Simulation summary

triclinic CaCO3 (calcium carbonate) [P-1], neutral point defect C_{i}, 30-atom simulation cell | DD-r2SCANH | calculated widest gap near the Fermi level 5.792 eV | calculated gap between filled and empty levels 5.792 eV
monoclinic Cd5ZnS2Se4 [Cm] | BEEF-vdW | calculated widest gap near the Fermi level 0.877 eV | calculated gap between filled and empty levels 0.877 eV
rhombohedral BiAlO3 | AM05 | calculated widest gap near the Fermi level 3.005 eV | calculated gap between filled and empty levels 3.005 eV
tetragonal PbSe2 (lead diselenide) [I4/mcm] | HSE | calculated widest gap near the Fermi level 0.290 eV | calculated gap between filled and empty levels 0.290 eV
monoclinic Lu2Si2O7 (lutetium pyrosilicate) [P2_1/m], neutral point defect V_{O} (site 1 of 5), 44-atom simulation cell | HSE | calculated widest gap near the Fermi level 4.745 eV | calculated gap between filled and empty levels 4.745 eV; vs measured: undoped Lu2Si2O7 (C2/m): optical gap = 7.15 eV (10 K, exciton peak in synchrotron VUV luminescence excitation)
orthorhombic ordered Sc0.625In0.25Al0.125N [C222], neutral point defect Al_{In}, 48-atom simulation cell | r2SCAN+rVV10 | calculated widest gap near the Fermi level 1.429 eV | calculated gap between filled and empty levels 1.429 eV
VPO5 (vanadyl phosphate), neutral point defect Vac_{V} in a sheet, 28-atom simulation cell | HSE12s | calculated widest gap near the Fermi level 1.701 eV | calculated gap between filled and empty levels 1.701 eV | net spin moment of the cell 1 μB | largest spin moment on one atom 0.420 μB
hexagonal Cd2ZnS3 [P6_3mc], point defect Hg_{Zn}, substituted fraction x = 1/6 | HSE | calculated widest gap near the Fermi level 2.203 eV | calculated gap between filled and empty levels 2.203 eV
orthorhombic copper zinc germanium sulfide | AK13 | calculated widest gap near the Fermi level 1.233 eV | calculated gap between filled and empty levels 1.233 eV; vs measured: band gap = 2.25 eV (wurtz-stannite, direct)
tetragonal silicon disulfide [I-42d], point defect Pb_{Si}, x_Pb = 25% | DFT-LDA (remark: doubtful) | calculated widest gap near the Fermi level 1.432 eV
monoclinic ordered ZnS0.2Se0.4Te0.4 [Cm], neutral point defect Te_{i}, 30-atom simulation cell | r2SCAN0 | calculated widest gap near the Fermi level 3.028 eV | calculated gap between filled and empty levels 3.028 eV
rhombohedral Ca2AgO6I [R3] | TASK | calculated widest gap near the Fermi level 2.366 eV | calculated gap between filled and empty levels 2.281 eV
triclinic In3AsS3 [P1], point defect Sn_{As}, substituted fraction x = 1/4 | vdW-DF-cx | calculated widest gap near the Fermi level 0.234 eV | calculated gap between filled and empty levels 0.000 eV
monoclinic CsNaPtAs2 [C2/c] | SOGGA11 | calculated widest gap near the Fermi level 0.768 eV | calculated gap between filled and empty levels 0.768 eV
wolframite-type MgWO4 [P2/c], Sr substituting for Mg, 25% Sr | HSE | calculated widest gap near the Fermi level 4.971 eV | calculated gap between filled and empty levels 4.971 eV; vs measured: undoped MgWO4 (wolframite, monoclinic, P2/c): band gap = 4.06 eV
Al5P2Sb3 [I-4m2], As substituting for P, 1 in 10 | AM05 | calculated widest gap near the Fermi level 0.710 eV | calculated gap between filled and empty levels 0.710 eV